Computed values

With r²SCAN, we obtain for CaCd₄O₅ [I4/m, tetragonal] a volume per atom of 13.2 Å3/atom.

With r²SCAN, we obtain for Mg₃Ag₅ [Cmmm, orthorhombic] a volume per atom of 17.7 Å3/atom.

Calculations on Hg₃BeTe₄ [P-43m, cubic] with r2SCAN+rVV10 yield a volume per atom of 31.2 Å3/atom.

Calculations on V6FeGe [Pm-3] with r²SCAN yield a volume per atom of 12.9 Å3/atom.

With r²SCAN, we obtain for ordered Mg₀.₅Zn₀.₅Ga [Pnma, orthorhombic] a volume per atom of 17.2 Å3/atom.

With r²SCAN, we obtain for Ag₂Mg₂F₇ [Fd-3m, cubic] a volume per atom of 12.3 Å3/atom.

With r²SCAN, we obtain for Zr5NiSn3 [P63/mcm] a volume per atom of 21.1 Å3/atom.

Calculations on titanium(III) nitride with r²SCAN yield a volume per atom of 9.5 Å3/atom. Measurements on it find a volume of 9.49 Å³/atom (diffraction).

With r²SCAN, we obtain for Cd₃InO₄ [I-42m, tetragonal] a volume per atom of 16.3 Å3/atom.

Calculations on ScTaRu₂ [Fm-3m, cubic] with r²SCAN yield a volume per atom of 15.8 Å3/atom.

With r²SCAN, we obtain for Pb₃Ti₂O₇ [Cmc2₁, orthorhombic] a volume per atom of 13.9 Å3/atom.

With r²SCAN, we obtain for Cu₃SiS₄ [I-42m, tetragonal] a volume per atom of 17.4 Å3/atom.

Calculations on Y₂Ni₂In [Cmmm, orthorhombic] with r²SCAN yield a volume per atom of 20.3 Å3/atom.

Calculations on BaZn₂Si₂O₇ [Cmcm, orthorhombic] with r²SCAN yield a volume per atom of 14.0 Å3/atom. As measured, BaZn2Si2O7 (Cmc21) has a volume of 13.93 Å³/atom (diffraction).

Calculations on InVO4 [Cmcm] with r2SCANh yield a volume per atom of 13.4 Å3/atom. In experiments on InVO4 (Cmcm), the volume is 13.53 Å³/atom (diffraction).

With r2SCAN+rVV10, we obtain for ordered ZnSnSb₁.₅P₀.₅ [C2, monoclinic] a volume per atom of 28.7 Å3/atom.

With r²SCAN, we obtain for PaZrTc₂ [P2₁/m, monoclinic] a volume per atom of 19.0 Å3/atom.

With r²SCAN, we obtain for Zn₂Al₄Si₅O₁₈ [Cccm, orthorhombic] a volume per atom of 13.5 Å3/atom.

With PBEsol, we obtain for Ti6AuIn [Pm-3] a volume per atom of 16.6 Å3/atom.

With r²SCAN, we obtain for dipotassium trisulfide [Cmc2₁, orthorhombic] a volume per atom of 27.3 Å3/atom. In experiments on K2S3 (Cmc21), the volume is 27.08 Å³/atom (diffraction).

With r²SCAN, we obtain for nickel antimonide sulfide [P2₁3, cubic] a volume per atom of 17.4 Å3/atom. When it is measured, the volume is 17.41 Å³/atom (diffraction).

Calculations on Hf₃BeN [Cmcm, orthorhombic] with r²SCAN yield a volume per atom of 15.3 Å3/atom.

Calculations on Cu₂MnTi₃Se₈ [R-3m, rhombohedral] with r²SCAN yield a volume per atom of 20.9 Å3/atom.

Calculations on Al2CS [R-3m] with r²SCAN yield a volume per atom of 15.9 Å3/atom.

Calculations on SrBiO₂Cl [Cmcm, orthorhombic] with r2SCAN+rVV10 yield a volume per atom of 19.6 Å3/atom.

With r²SCAN, we obtain for BaPdSn [Pnma, orthorhombic] a volume per atom of 26.9 Å3/atom.

With r²SCAN, we obtain for CaAuO₂ [C2/m, monoclinic] a volume per atom of 14.1 Å3/atom.

Calculations on CaLa₄Mo₂O₁₂ [P-1, triclinic] with r2SCAN+U yield a volume per atom of 14.7 Å3/atom.

With r2SCAN+U, we obtain for LiNbO3-type manganese metatitanate a volume per atom of 10.8 Å3/atom. When MnTiO3 (R-3) is measured, the volume is 10.89 Å³/atom (diffraction).

Calculations on BaV₁₃O₁₈ [P-1, triclinic] with r2SCAN+U yield a volume per atom of 10.7 Å3/atom. When BaV13O18 (R-3) is measured, the volume is 10.09 Å³/atom (diffraction).

Calculations on ScSCl [Pmmn, orthorhombic] with r2SCAN+rVV10 yield a volume per atom of 23.0 Å3/atom.

With r2SCAN+rVV10, we obtain for TmAgTe₂ [P-3m1, trigonal] a volume per atom of 27.6 Å3/atom.